AgIn3SbAsSe2 (space group Pm) (2 + 2 superlattice) was studied in HSE, where its calculated energy band gap equals 0.17 eV.

GeGaBiSe (space group P3m1, #156) was studied in TM (remark: doubtful: the result may owe much to the strain of another method's geometry), where its calculated energy band gap equals 0.31 eV.

Sn4SSe3 (space group Pm) was studied in r²SCAN+rVV10, where its volume equals 26.7 Å^3/atom.

intermetallic V2RuPt (space group Pmmm, #47) (superlattice with 4/4 periodicity) was studied in GGA-PBEsol, where its E_form equals -0.33 eV per atom.

intermetallic Mo2Fe3Co2Ni3 (space group Pc, #7) (superlattice with 2/2 periodicity) was studied in MACE-MPA-0 (machine-learned potential), where its volume equals 11.8 Å^3/atom.

intermetallic BaAg2 (space group P6/mmm, #191) was studied in r²SCAN (remark: doubtful: two programs disagree under PBEsol), where its refractive index at a wavelength of 193 nm equals 1.014.

Within r²SCAN, Fe2SiSe (space group Cmcm, #63) is found to have an electronic DOS in a window of about ±0.4 eV centered on the Fermi energy of 0.666 states/eV per atom, a spin polarisation near the Fermi level of -22.05 % and a largest on-site spin moment of 2.684 Bohr magnetons.

Within PET-MAD-S 1.6 (machine-learned potential), intermetallic Pt2Ag5Au5 (space group Pmma, #51) (superlattice with 2/2 periodicity) is found to have an E_form of -0.01 eV per atom.

Within r²SCAN, intermetallic La2Ni4InPb (space group Pmm2, #25) (superlattice with 1/1 periodicity) is found to have an E_form of -0.41 eV per atom.

Within LC-ωPBE, zinc carbodiimide (ZnCN2) (space group R-3m, #166) is found to have a calculated energy band gap of 8.51 eV. When ZnCN2 (I-42d) is measured, the band gap is 4.32 eV (indirect gap).

Within HSE, intermetallic Cu3Sn (space group P63/mmc, #194) is found to have an electronic DOS in a window of about ±0.4 eV centered on the Fermi energy of 0.212 states/eV per atom.

intermetallic AgAuAl2 (space group Pm, #6) (superlattice with 3/3 periodicity) was studied in GGA-PBEsol, where its electronic DOS in a window of about ±0.4 eV centered on the Fermi energy equals 0.221 states/eV per atom.